Calculated properties

At the HSE06+D3 level, orthorhombic EuMnO$_3$ (Pnma) shows a unit-cell parameter a of 5.824 Å, a b lattice parameter of 7.372 Å and a c-axis lattice parameter of 5.318 Å. When it is measured, a = 5.866, b = 7.448, c = 5.34 Å (diffraction, on the paper's own axes).